According to HSE, NaAgCaSnS₄ (space group I4̄) (remark: doubtful: it includes the strain energy of another functional's geometry) has a formation enthalpy of -1.00 eV per atom. At the rVV10 level, ZrMoSe3Te (space group P3m1) (at 4 GPa) shows a lowest ω_opt(Γ) (< 0 if imaginary) of 27.33 1/cm. At the MACE-MPA-0 (machine-learned potential) level, BaSrLaRuO₆ (space group R3) (uniaxial [112̄0] strain of +3%) (remark: not the ground state) shows a V/N of 15.8 Å³/atom. At the LDA+U level, VF₅ (space group Cc) (at p = 2 GPa) shows a theoretical Eg^dir of 3.590 eV. At the Hartree-Fock level, Sn2PbSSeTe (space group I4mm) (remark: doubtful: it includes the strain energy of another functional's geometry) shows an excess enthalpy over a mechanical mixture of I4mm Pb₃SSeTe and I4mm Sn₃SSeTe of 8.920 meV/atom. According to GGA-PBEsol, SnBi₃ (space group Pmm2) (remark: without LO-TO splitting) has a highest phonon wavenumber at q = 0 (without LO–TO splitting) of 91 1/cm. According to r²SCAN, Ag2Se (space group P212121) has a calculated density of 8.109 g/cm³, an average nearest-neighbor distance of 2.658 Å, an a of 4.438 Å, a b of 7.065 Å, a cell length c of 7.698 Å and a mean nearest-neighbour (NN) distance of selenium for a coordination number of 6 of 2.736 Å. Experimentally, it has a density of 8 g/cm³ and a = 4.336, b = 7.072, c = 7.779 Å (powder, 300 K, synchrotron XRD, on the paper's own axes). According to HSE, Mg₅CdZn₂O₈ (space group P4/mmm) (at p = 2.5 GPa) has a V/N of 9.9 Å³/atom. At the DD-PBE0 level, Mg₂SSe (space group P4̄m2) (uniaxial [001] strain of +1.2%) shows a theoretical Eg^dir of 4.330 eV. At the WC level, AlBAsSb (space group R3m) (at 8 GPa) shows a theoretical band gap of 0.00 eV. At the r²SCAN+D3(BJ)-ATM level, BaMgNa2V2O8 (space group P-3) (remark: doubtful) shows an electron band mass of 4.80 mₑ. At the MACE-MPA-0 (machine-learned potential) level, PbLa₂SnO₆ (space group R3) shows an elastic stiffness constant C44 of 37.04 GPa, a Poisson's ratio (Voigt–Reuss–Hill average) of 0.354, a longitudinal sound velocity vl (polycrystalline) of 4.554 km s⁻¹, a transverse elastic wave velocity in the polycrystal of 2.168 km s⁻¹ and a Debye temperature derived from elastic moduli of 284.0 K.